Computed values

DFT-PBEsol run on Co3Pt (I4/mmm, tetragonal), uniaxial [001] strain of -4.5%, laterally clamped finished: N(E) within ~0.2 eV of E_F = 1.132 states/eV per atom, near-E_F spin polarization = -55.01 %, maximum local spin moment = 1.692 Bohr magnetons, magnetocrystalline anisotropy energy (MAE, easy axis positive) = 0.108 meV per atom, magneto-crystalline anisotropy energy (MAE) per volume (positive values favour an easy axis) = 1.552 MJ/m³, orbital magnetic moment of the most magnetic element = 0.057 Bohr magnetons [experimental value: unstrained Co3Pt (hexagonal, P63/mmc): magnetic anisotropy constant 2 MJ/m³]
DFT-PBEsol run on Sr2AgAuBi2 (P-4m2), -2% uniaxial strain along [100] finished: N(E) within ~0.2 eV of E_F = 0.091 states/eV per atom, total energy per atom referenced to zero strain = 2.039 meV per atom, longitudinal stress in uniaxial tension (+) or compression (−) = -1.113 GPa
rev-vdW-DF2 run on Ni2Se3 (R-3m, rhombohedral) finished: N(E) within ~0.2 eV of E_F = 0.480 states/eV per atom
LAK run on Cu2Bi (P6_3/mmc, hexagonal), same cell size and shape as Cu2In finished: N(E) within ~0.2 eV of E_F = 0.299 states/eV per atom
rMS-RPBEl run on Hf3Zr3PtSb2 (P-62m, hexagonal), (11-20) biaxial strain, ε = -0.5% finished: N(E) within ~0.2 eV of E_F = 0.592 states/eV per atom
hybrid DFT (HSE06) run on WRh2 (I4/mmm, tetragonal) finished: N(E) within ~0.2 eV of E_F = 0.516 states/eV per atom, mean Fermi velocity ⟨v_F⟩ = 7.395 10⁵ m/s, Voigt–Reuss–Hill shear modulus = 145.7 GPa, E_Hill = 375.5 GPa, c11 = 558.5 GPa, c12 = 139.7 GPa
optPBE-vdW run on Mn2Al (I4/mmm, tetragonal), (110) biaxial strain, ε = -0.5% finished: N(E) within ~0.2 eV of E_F = 0.956 states/eV per atom, mean Fermi velocity ⟨v_F⟩ = 2.098 10⁵ m/s, total energy per atom referenced to zero strain = 0.776 meV per atom, half-trace of the in-plane stress tensor (compression negative) = -2.074 GPa
DFT-PBEsol run on La2NiO4 (I4/mmm, tetragonal), uniaxial [001] strain of +4.5% (remark: not the ground state) finished: N(E) within ~0.2 eV of E_F = 0.435 states/eV per atom, near-E_F spin polarization = -52.94 %, maximum local spin moment = 0.171 Bohr magnetons [experimental value: unstrained La2NiO4 (P42/ncm): ordered moment 1.7 μB (for Ni, roughly)]
DFT (r2SCAN) run on CoNiCuAl2 (P3m1, trigonal) finished: N(E) within ~0.2 eV of E_F = 0.539 states/eV per atom
DFT (r2SCAN) run on Ni2Sn3 (P-3m1, trigonal) finished: N(E) within ~0.2 eV of E_F = 0.508 states/eV per atom
rev-vdW-DF2 run on Hf2ZrSe4Te2 (Cm, monoclinic), at a pressure of 2 GPa finished: N(E) within ~0.2 eV of E_F = 0.214 states/eV per atom
DFT (r2SCAN) run on Pt5Ag (P4/mmm, tetragonal), (100) biaxial strain, ε = +0.8% finished: N(E) within ~0.2 eV of E_F = 1.344 states/eV per atom, total energy per atom referenced to zero strain = 2.020 meV per atom, half-trace of the in-plane stress tensor (compression negative) = 2.564 GPa
DFT-PBEsol run on θ-Al2Cu (I4/mcm) finished: N(E) within ~0.2 eV of E_F = 0.342 states/eV per atom
vdW-DF3-opt2 run on HfPd5Al4 (P4/mmm, tetragonal) finished: N(E) within ~0.2 eV of E_F = 0.495 states/eV per atom
DFT (r2SCAN) run on CaHgGe (P4/nmm, tetragonal) finished: N(E) within ~0.2 eV of E_F = 0.226 states/eV per atom, ΔE (vs. P63/mmc phase) = 90.33 meV per atom
DFT-PBEsol run on NiCo2Ge2 (Pmma, orthorhombic) finished: N(E) within ~0.2 eV of E_F = 0.698 states/eV per atom
DFT (LDA) run on Co2Ni2Cu3 (Imm2, orthorhombic) finished: N(E) within ~0.2 eV of E_F = 1.147 states/eV per atom, near-E_F spin polarization = -68.01 %, maximum local spin moment = 1.533 Bohr magnetons
MS-PBEl run on Fe3GaAl2 (P4/mmm) (remark: doubtful) finished: N(E) within ~0.2 eV of E_F = 0.738 states/eV per atom, near-E_F spin polarization = -70.79 %
DFT (r2SCAN) run on A15 Cr3Ge, uniaxial [111] strain of +1%, laterally clamped finished: N(E) within ~0.2 eV of E_F = 0.727 states/eV per atom, total energy per atom referenced to zero strain = 1.510 meV per atom, longitudinal stress in uniaxial tension (+) or compression (−) = 4.272 GPa
DFT (r2SCAN) run on La4PtSe3 (Cmmm, orthorhombic), uniaxial [010] strain of +1%, laterally clamped finished: N(E) within ~0.2 eV of E_F = 0.658 states/eV per atom, total energy per atom referenced to zero strain = 0.989 meV per atom, longitudinal stress in uniaxial tension (+) or compression (−) = 1.123 GPa
DFT (LDA) run on TiV2Cr (Immm, orthorhombic) finished: N(E) within ~0.2 eV of E_F = 1.356 states/eV per atom, mean Fermi velocity ⟨v_F⟩ = 2.911 10⁵ m/s
DFT (r2SCAN) run on Ca2HfNbSe6 (P4/mmm, tetragonal), same cell size and shape as Sr2HfNbSe6 finished: N(E) within ~0.2 eV of E_F = 0.318 states/eV per atom
DFT-PBEsol run on Ba2FeF6 (I4/mmm) finished: N(E) within ~0.2 eV of E_F = 0.512 states/eV per atom, near-E_F spin polarization = -100 %, maximum local spin moment = 3.311 Bohr magnetons [experimental value: ordered moment 3.46 μB (for Fe, 4.2 K)]
MS-PBEl run on Rh2Pt5 (C2/m), -1% uniaxial strain along [100] finished: N(E) within ~0.2 eV of E_F = 1.754 states/eV per atom
DFT (r2SCAN) run on Y5CoPd4 (P4/mmm, tetragonal) finished: N(E) within ~0.2 eV of E_F = 0.536 states/eV per atom, near-E_F spin polarization = 2.30 %, maximum local spin moment = 1.511 Bohr magnetons
DFT (r2SCAN) run on HfPd2Te3Se3 (P3m1, trigonal), same cell size and shape as PtPd2Te3Se3 finished: N(E) within ~0.2 eV of E_F = 0.468 states/eV per atom
hybrid DFT (HSE06) run on AuGeBi (P3m1) finished: N(E) within ~0.2 eV of E_F = 0.343 states/eV per atom, mean Fermi velocity ⟨v_F⟩ = 10.78 10⁵ m/s
DFT-PBEsol run on KMn2F7 (Cmmm, orthorhombic) finished: N(E) within ~0.2 eV of E_F = 0.170 states/eV per atom, near-E_F spin polarization = 100 %, maximum local spin moment = 3.419 Bohr magnetons
r2SCAN+SOC run on Hf4Mo3 (R-3m), on the lattice of Nb4Mo3 finished: N(E) within ~0.2 eV of E_F = 1.160 states/eV per atom
DFT (r2SCAN) run on In2Ga2SeTe3 (R3m, rhombohedral) finished: N(E) within ~0.2 eV of E_F = 0.337 states/eV per atom
DFT-PBEsol run on NbMo2Ge2Si4 (Fmm2, orthorhombic) finished: N(E) within ~0.2 eV of E_F = 0.315 states/eV per atom, Voigt–Reuss–Hill shear modulus = 150.6 GPa, E_Hill = 358.7 GPa, Poisson's ratio (Voigt–Reuss–Hill average) = 0.191, polycrystalline P-wave velocity = 7.473 km s⁻¹, polycrystalline shear wave velocity = 4.618 km s⁻¹
BEEF-vdW run on Al3S2 (R-3m, rhombohedral) finished: N(E) within ~0.2 eV of E_F = 0.407 states/eV per atom